First-principles data

Task: estimate the SevenNet-0+D3(BJ) (machine-learned potential) result for La2GaAlO6 (R-3).
Answer: G_VRH 55.95 GPa, Young's modulus (Voigt–Reuss–Hill average) 151.4 GPa, Poisson's ratio (Voigt–Reuss–Hill average) 0.353, polycrystalline longitudinal elastic wave velocity v_l 5.995 km s⁻¹, isotropic aggregate V_S 2.858 km s⁻¹ and elastic Debye temperature θ_D 425.1 K

Task: estimate the r2SCAN+rVV10 result for monoclinic HfPtSe4 (No. 12) (constrained to the TiPtSe4 lattice).
Answer: density of states within about 0.2 eV of the Fermi energy 0.072 states/eV per atom

Task: estimate the DFT-HSE06 result for trigonal Zn2Al2S5 (No. 164).
Answer: calculated E_g 1.29 eV

Task: estimate the DFT-r2SCAN result for a two-dimensional crystal of ZrSnSe3Te (remark: doubtful).
Answer: density of states within about 0.2 eV of the Fermi energy 0.151 states/eV per atom

Task: estimate the DFT-PBE result for zincblende BP (No. 216) ((001) plane strained biaxially by -3%).
Answer: calculated E_g 0.82 eV
Experiment gives unstrained BP (F-43m) a band gap of 2.1 eV (indirect).

Q: What does PET-OMAD-S (machine-learned potential) give for trigonal Al3AsSb2 (No. 156) ((10-10) plane strained biaxially by -3%)?
A: The energy difference ΔE with respect to the unstrained lattice is 16.83 meV per atom and the average in-plane stress (tensile positive) is -3.363 GPa.

Q: What does PW91 give for rhombohedral RuCo (No. 166) (remark: not the ground state)?
A: The magnetization M is 0.46 μB/atom.

Task: estimate the DFT-PBEsol result for orthorhombic SrLuCuS3 (No. 63).
Answer: calculated direct band gap 1.391 eV

Task: estimate the DFT-PBEsol result for orthorhombic TaNb7N8 (No. 25) (+3% [010] uniaxial strain).
Answer: density of states within about 0.4 eV of the Fermi energy 0.191 states/eV per atom, energy difference ΔE with respect to the unstrained lattice 15.94 meV per atom and uniaxial normal stress (compression negative) 16.74 GPa

Task: estimate the DFT-HSE06 result for orthorhombic LiHS (No. 40) ([001]–[010] shear strain: +2.25%).
Answer: calculated E_g 4.63 eV

Task: estimate the DFT-r2SCAN result for trigonal Cs4Au6S5 (No. 157) (+1.5% [0001] uniaxial strain).
Answer: volume 33.6 Å^3/atom
Experiment gives unstrained Cs4Au6S5 (P31m) a volume of 32.04 Å³/atom (diffraction).

Task: estimate the DFT-PBEsol result for a two-dimensional crystal of In2SeS (-1.2% in-plane biaxial strain).
Answer: calculated direct band gap 1.903 eV

Q: What does DFT-PBE give for tetragonal CsSnI3 (No. 127)?
A: The hole effective mass (harmonic mean over directions) is 0.094 m0.

Task: estimate the DFT-PBEsol result for rhombohedral TaNbMoP3 (No. 146) ((10-10) plane strained biaxially by -0.8%).
Answer: density of states within about 0.2 eV of the Fermi energy 0.409 states/eV per atom, energy difference ΔE with respect to the unstrained lattice 2.605 meV per atom and average in-plane stress (tensile positive) -3.304 GPa

Q: What does DFT-HSE06 give for a sheet of MnCl2?
A: The IP is 7.89 eV.

Task: estimate the RPBE result for tetragonal Sr2ScNbO6 (No. 123) (remark: doubtful: it includes the strain energy of another functional's geometry).
Answer: heat of formation -2.89 eV/atom